Computed values

[rVV10] Mn3O4 (#141) (remark: in its own antiferromagnetic order): net magnetic moment μ = 0.00 μ_B/atom; vs measured: saturation moment per atom = 0.264 μB (body-centred tetragonal)
[r2SCAN, at 300 K with vibrations] AlTa4C3 MAX phase: average volume per atom = 12.8 Å³ per atom; vs measured: volume = 12.64 Å³/atom (293 K, diffraction)